Calculated properties

Q: What does r2SCAN give for YRuIrSi2 (I-4m2)?
A: The volume is 16.4 Å³ per atom.

Q: What does r2SCAN give for ScZrIrCu (F-43m)?
A: The volume is 17.2 Å³ per atom.

Q: What does r2SCAN give for La3Ni2Ge3 (Cmcm)?
A: The volume is 22.7 Å³ per atom.

Q: What does r2SCAN give for RhF3 (rhodium trifluoride) (Pnma)?
A: The volume is 12.1 Å³ per atom.
As measured, RhF3 (R-3c) has a volume of 11.64 Å³/atom (diffraction).

Task: estimate the r2SCAN result for rhombohedral nickel carbide.
Answer: volume 9.6 Å³ per atom

Task: estimate the r2SCAN result for SrRhIrSi2 (I-4m2).
Answer: volume 17.9 Å³ per atom

Task: estimate the r2SCAN result for Sc3In2 (R-3m).
Answer: volume 22.9 Å³ per atom

Q: What does r2SCAN give for Ba2AgUO6 (C2/m)?
A: The volume is 16.2 Å³ per atom.

Q: What does r2SCAN give for HfZr8 (P6/mmm)?
A: The volume is 23.0 Å³ per atom.

Q: What does r2SCAN give for LaPuH5 (Cc)?
A: The volume is 11.8 Å³ per atom.

Q: What does r²SCAN+rVV10 give for C6H12CuN2O8 (Fdd2)?
A: The volume is 8.5 Å³ per atom.
Experiment gives it a volume of 8.80 Å³/atom (100 K, diffraction).

Q: What does r2SCAN give for Mn2PdAl3 (P4/mmm)?
A: The volume is 14.0 Å³ per atom.

Task: estimate the r²SCAN+rVV10 result for Ba8Pd3Ag (R-3m).
Answer: volume 45.3 Å³ per atom

Task: estimate the r2SCAN result for NaRaRhF6 (P312).
Answer: volume 17.4 Å³ per atom

Task: estimate the r²SCAN+U result for MnCrTi3(PO4)6 (P1).
Answer: volume 12.6 Å³ per atom

Q: What does r2SCAN give for TiPtAl (P6_3/mmc)?
A: The volume is 15.3 Å³ per atom.

Q: What does r²SCAN+rVV10 give for Ag3ZrTe4 (P-43m)?
A: The volume is 31.7 Å³ per atom.

Q: What does r2SCAN give for Mg3Zr2TaN6 (C2/m)?
A: The volume is 11.1 Å³ per atom.

Task: estimate the r2SCAN result for BaLaMgSbO6 (F-43m).
Answer: volume 13.0 Å³ per atom

Task: estimate the r²SCAN+rVV10 result for BaZr4Te8 (R-3m).
Answer: volume 35.9 Å³ per atom

Q: What does r2SCAN give for Li2InAsS4 (Imma)?
A: The volume is 18.3 Å³ per atom.

Q: What does r2SCAN give for YNpAs2 (P4/mmm)?
A: The volume is 25.6 Å³ per atom.

Task: estimate the r2SCAN result for CaYZnAl (F-43m).
Answer: volume 24.0 Å³ per atom

Task: estimate the r2SCAN result for TaPdGa (I4mm).
Answer: volume 15.4 Å³ per atom